First-principles data

rhombohedral AlGa$_2$In$_2$P$_5$ (R3m, no. 160); GFN1-xTB (tight binding); C$_{44}$ 28.73 GPa
cubic Cl$_6$CsRbTl$_2$ (F$\bar{4}$3m, no. 216); HSE06@PBE; calculated smallest direct gap 2.237 eV
rock salt CZr (Fm$\bar{3}$m, no. 225), uniaxially strained by +1.5% along [001]; DFT (r2SCAN); calculated VBM–CBM gap 0.00 eV
cubic Au$_4$FN (P$\bar{4}$3m, no. 215), at p = 5 GPa; PET-MAD-S 1.6 (machine-learned potential); V/N 17.7 A^3/atom
NiO (Fm-3m), -1.5% biaxial strain in the (001) plane; rev-vdW-DF2 (remark: not the ground state); density ρ 7.028 g cm⁻³; avg. NN distance r$_{NN}$ 2.045 Å; minimum first-shell coordination distance d$_{min}$ of Ni 2.045 Å; maximum first-shell bond length around nickel 2.110 Å; strain along the (001) plane normal 1.630 % [experiment: unstrained NiO (Fm-3m): density 6.72 g/cm³ (298 K)]
tetragonal BiKO$_6$Ti$_2$ (P4/mmm, no. 123); MACE-MPA-0 (machine-learned potential); formation energy from the elements -2.54 eV atom⁻¹
D019 GaTi$_3$, uniaxially strained by -0.75% along [11$\bar{2}$0]; HSEsol; calculated VBM–CBM gap 0.00 eV
AlN (Fm-3m); PBEsol0; calculated smallest direct gap 7.859 eV [experiment: AlN (F-43m): smallest direct gap 5.93 eV (film, spectroscopic ellipsometry)]
tetragonal Cl$_2$Li$_4$Se$_2$Sr (P4/mmm, no. 123); PET-MAD-S 1.6 (machine-learned potential) (remark: without LO-TO splitting); highest optical phonon frequency at Γ 472 cm^-1
BaAl2HfO6 (P4/mmm), at 20 GPa; DFT (PBEsol); m$_e$* 0.49 mₑ
monoclinic Na$_6$Tl$_2$Zn (C2/m, no. 12); RPBE; density of states N(E) averaged over approximately E$_F$ ± 0.2 eV 0.406 states/eV per atom
rhombohedral HfO$_4$Zr (R$\bar{3}$m, no. 166), at p = 8 GPa; DFT (PBEsol); V/N 10.4 A^3/atom
orthorhombic C$_2$Ge$_2$PbSi$_3$ (Cmm2, no. 35), uniaxially strained by -1% along [001]; r2SCAN+rVV10; density of states N(E) averaged over approximately E$_F$ ± 0.2 eV 0.253 states/eV per atom
hexagonal GePt (P6$_3$/mmc, no. 194); WC; density of states N(E) averaged over approximately E$_F$ ± 0.2 eV 0.439 states/eV per atom; mean magnitude of the group velocity on the Fermi surface 7.817 10⁵ m/s
orthorhombic Ge$_{11}$Sn$_5$ (Pmm2, no. 25), -1.5% equibiaxial strain in (010); DFT-LDA; calculated VBM–CBM gap 0.00 eV
4H-SiC (P63mc), -1% biaxial strain in the (10-10) plane; GFN1-xTB (tight binding); direction-averaged hole mass m$_h$ (harmonic mean) 1.049 mₑ; strain-induced change in total energy 3.264 meV per atom; direction-averaged in-plane stress σ$_{ip}$ (positive for tension) -4.677 GPa [experiment: unstrained SiC (4H, P63mc): hole mass 1 m_e (density-of-states)]
tetragonal CCr$_2$NNb$_2$ (P4mm, no. 99), uniaxially strained by -3% along [100]; DFT (r2SCAN); c-axis lattice parameter 7.337 Å; density ρ 7.855 g cm⁻³; avg. NN distance r$_{NN}$ 2.072 Å; minimum first-shell coordination distance d$_{min}$ of C 2.053 Å; maximum first-shell bond length around carbon 2.296 Å; mean lateral strain ε$_{lat}$ 0.807 %
Ge4SSe3 (Pm), -3% biaxial strain in the (001) plane, other dimensions held; PBE0; calculated VBM–CBM gap 1.36 eV [experiment: GeS0.25Se0.75 (alloy, Pnma): band gap 1.27 eV (nanostructure, diffuse reflectance)]
rhombohedral Ir$_2$MgScY$_4$ (R$\bar{3}$m, no. 166); DFT (PBEsol); density of states N(E) averaged over approximately E$_F$ ± 0.2 eV 0.807 states/eV per atom
cubic CNZr$_2$ (Fd$\bar{3}$m, no. 227); DFT (PBE); density of states N(E) averaged over approximately E$_F$ ± 0.4 eV 0.257 states/eV per atom; energy relative to the R$\bar{3}$m ordering 0.064 meV per atom
vacancy-ordered double perovskite Cs$_2$HfI$_6$; RPBE; V/N 56.4 A^3/atom [experiment: volume 43.46 Å³/atom (diffraction)]
orthorhombic CrN$_2$Ta (Imm2, no. 44), fixed TaWN$_2$ cell; WC; magnetic moment per atom 0.24 Bohr magnetons per atom
tetragonal Ge$_3$NbO$_8$ (P$\bar{4}$m2, no. 115); MACE-MPA-0 (machine-learned potential); lowest optical-branch frequency at the BZ center (negative for an imaginary mode) -55.73 cm^-1
monoclinic AlGaO$_6$Sc$_2$ (Cm, no. 8), +1.2% equibiaxial strain in (010); rSCAN (remark: doubtful); direction-averaged hole mass m$_h$ (harmonic mean) 2.525 mₑ